DFT results

klockmannite cupric selenide [P6₃/mmc], at p = 5 GPa by DFT-PBEsol -> volume per atom 18.4 Å^3/atom; vs experiment: CuSe (P63/mmc) at ambient pressure: volume = 19.31 Å³/atom (diffraction)
cubic AgAuZn₂ [Fm3̄m], (001) plane strained biaxially by +2.4% by SevenNet-l3i5 (machine-learned potential) -> volume per atom 16.2 Å^3/atom; vs experiment: unstrained AgAuZn2 (Fm-3m): volume = 15.60 Å³/atom (diffraction)
monoclinic Al₂As₅Ga₂In [Cm] by DFT (LDA) -> volume per atom 23.6 Å^3/atom
cubic As₃Ga₄P [P4̄3m] by GFN1-xTB (tight binding) -> volume per atom 23.6 Å^3/atom
BiSbSe3 [C2] by WC -> volume per atom 26.7 Å^3/atom
orthorhombic C₂NbTa [Pmm2] by SCAN -> volume per atom 11.4 Å^3/atom
tetragonal FGaH₂ [P4/mmm] by PET-MAD-S 1.6 (machine-learned potential) -> volume per atom 11.3 Å^3/atom
tetragonal zirconium(II) hydride [I4₁/amd] by MACE-MPA-0 (machine-learned potential) (remark: doubtful: it relaxed to a cell whose proportions differ from the given one's by over 8%) -> volume per atom 11.8 Å^3/atom; vs experiment: ZrH2 (I4/mmm): volume = 9.13 Å³/atom (diffraction)